DFT results

Q: What does GGA-PBE give for wurtzite GaAs (P63mc)?
A: The volume is 23.8 Å^3/atom.
When GaAs (F-43m) is measured, the volume is 22.59 Å³/atom (diffraction).

Q: What does GGA-PBE give for ordered In₀.₅Ga₀.₅N (P3m1)?
A: The volume is 13.9 Å^3/atom.

Task: estimate the GGA-PBE result for hexagonal-diamond germanium.
Answer: volume 24.2 Å^3/atom
Experimentally, Ge (Fd-3m) has a volume of 22.64 Å³/atom (298 K, diffraction).

Q: What does EAM (force field) give for CoAuAl₆ (P6̄m2)?
A: The volume is 17.8 Å^3/atom.

Task: estimate the r²SCAN result for Rh (rhodium) (P6₃/mmc).
Answer: volume 13.7 Å^3/atom
Measurements on Rh (Fm-3m) find a volume of 13.75 Å³/atom (diffraction).

Task: estimate the GGA-PBE result for 3C-silicon carbide (F4̄3m) (external pressure of 4 GPa).
Answer: volume 10.3 Å^3/atom
In the lab, SiC (F-43m) at ambient pressure shows a volume of 10.35 Å³/atom (diffraction).

Q: What does PET-OMat-S (machine-learned potential) give for PdCoOS (R3m) (-2.4% strain applied along the [0001] axis)?
A: The volume is 13.1 Å^3/atom.

Q: What does PET-OMAD-S+D3(BJ) (machine-learned potential) give for ordered In₀.₅Al₀.₅P₀.₅Sb₀.₅ (Pmm2) (-2% strain applied along the [001] axis)?
A: The volume is 25.9 Å^3/atom.

Task: estimate the GGA-PBEsol result for ZrGe₃O₈ (C222) (-1% biaxial strain parallel to (100)).
Answer: volume 11.3 Å^3/atom

Task: estimate the PBE+D3(BJ) result for W3ReS4Te4 (Pm).
Answer: volume 21.3 Å^3/atom

Task: estimate the SevenNet-l3i5 (machine-learned potential) result for Mn₂SnTiO₆ (R3).
Answer: volume 11.9 Å^3/atom

Q: What does PET-OMat-S (machine-learned potential) give for ordered SrZr₀.₅Hf₀.₅O₃ (I4/m) (-3% biaxial strain parallel to (110))?
A: The volume is 13.5 Å^3/atom.